compound, symmetry, case, functional, remark, ΔHf [eV per atom], observed
KO3Br, P21/m, -, AM05, -, -0.63, "KO3Br (R3m): formation enthalpy -360 kJ/mol (at 298 K, from a table of recommended values)"
ordered Ba0.5Sr0.5Co2O4, P-31m, -, BEEF-vdW, not the ground state; doubtful: it includes the strain energy of another functional's geometry, -1.49, -
C3O2, Cmce, -, HSE06+D3(BJ), doubtful: it includes the strain energy of another functional's geometry, -0.19, -
Ba2ScBiSn2O9, Cmmm, -, HSE, doubtful: it includes the strain energy of another functional's geometry, -2.25, -
B2 RhSc, -, -, r²SCAN, -, -1.08, formation enthalpy -189 kJ/mol
Mn2TaS6, C2/m, ferromagnetically ordered, rev-vdW-DF2, -, -0.87, -
Sn2Au3Ni3, Pm, -, rSCAN, doubtful: it includes the strain energy of another functional's geometry, 0.01, -
Sn3SSe3Te2, P3m1, "P3m1-type order, 12% pairs of dissimilar atoms", r²SCAN+D3(BJ), -, -0.32, -
CrNb3C3, R3m, -, MS-PBEl, doubtful: it includes the strain energy of another functional's geometry, -0.41, -
GaTlSTe, P3m1, -, r²SCAN+rVV10, doubtful: it includes the strain energy of another functional's geometry, -0.30, -
ordered In0.2Ga0.4Al0.4P, C222, -, GGA-PBEsol, doubtful: it relaxed to a cell whose proportions differ from the given one's by over 8%, -0.42, -
Zn2CoSc3, P4/mmm, -, GGA-PBEsol, -, -0.38, -
ZrPt2SSe5, Cm, -, rev-vdW-DF2, -, -0.71, -
tetragonal SrC2, I4/mmm, -, GGA-PBEsol, -, 0.09, "formation enthalpy -84.5 kJ/mol, or -0.292 eV/atom (tetragonal, 298 K)"
Au5LaS4, P-1, -, GGA-PBEsol, -, -0.49, -
OsSe4, C2/m, -, optB86b-vdW, doubtful: it includes the strain energy of another functional's geometry, -0.02, -
Pd2BaS4, P21/m, -, HSE, -, -1.02, -
Bi2STe2, Cm, -, r²SCAN+D3(BJ), -, -0.25, -
GaIn6P2Sb5, R3m, -, HSE, doubtful: it includes the strain energy of another functional's geometry, -0.18, -
ordered Hf0.5Ti2.5Ge2, P4/m, -, mBEEF, -, -0.68, -
Mo15Ta, Pm-3m, -, HSE, -, -0.04, -
Al6N2P3As, P3m1, -, LAK, doubtful: it includes the strain energy of another functional's geometry, -0.65, -
Sn2NbS3Se3, R3, -, MACE-MPA-0 (machine-learned potential), doubtful: it includes the strain energy of another functional's geometry, -0.50, -
Pd2YP2, P4/nmm, -, OFR2, doubtful: it includes the strain energy of another functional's geometry, -0.92, -